| crystal | space group | case | method | remark | result | observed |
|---|---|---|---|---|---|---|
| monoclinic Co7NiTi4 | P2/m | - | DFT (PBEsol) | - | bulk modulus B 228 GPa | - |
| monoclinic Mn3S2Te2Zn | Pm | [001]–[010] shear strain: +2.4% | DFT (PBEsol) | - | net spin moment 0.00 μB per atom | - |
| trigonal tristrontium diarsenide | P-3m1 | - | PET-OMAD-S (machine-learned potential) | - | mean atomic volume 31.5 Å³ per atom | - |
| HfSi2GeO8 | Immm | - | DFT-LDA | - | electron effective mass m* 0.37 m_e | - |
| monoclinic Fe2I6Sn | C2/m | - | BEEF-vdW | - | net spin moment 0.89 μB per atom | - |
| monoclinic magnesium metasilicate | C2/m | biaxially strained by +2.4% in the (001) plane | DFT (PBEsol) | - | energy relative to the unstrained structure 9.798 meV atom⁻¹; mean biaxial stress (tension positive) 6.495 GPa | - |
| trigonal Ag2CaSe2 | P-3m1 | - | DFT (PBEsol) | - | elastic stiffness c13 42.60 GPa; elastic stiffness c33 89.71 GPa; elastic stiffness c44 25.71 GPa; ν_VRH 0.324; polycrystalline longitudinal sound velocity 3.882 km/s; transverse acoustic velocity vT in polycrystalline form 1.980 km/s | - |
| hexagonal CuS7SnY3 | P6_3 | biaxially strained by +3% in the (0001) plane | DFT (r2SCAN) | - | mean atomic volume 21.8 Å³ per atom | - |
| tetragonal AlKO4Si | I-4 | - | SevenNet-0+D3(BJ) (machine-learned potential) | - | lowest optical-branch frequency at the BZ center (negative for an imaginary mode) 83.08 1/cm | - |
| tetragonal Mn3Nb2Ti | P4/mmm | +1% [100] uniaxial strain, lateral dimensions fixed | DFT (PBEsol) | without LO-TO splitting | highest-frequency Γ mode without LO–TO splitting 326 1/cm | - |
| Tl2Ga2AlAs5 | I-4m2 | - | DFT (r2SCAN) | - | E_form -0.26 eV atom⁻¹ | - |
| γ-GaSe | R3m | - | optB88-vdW | - | mean atomic volume 26.0 Å³ per atom | GaSe (P63/mmc): volume 24.13 Å³/atom (diffraction) |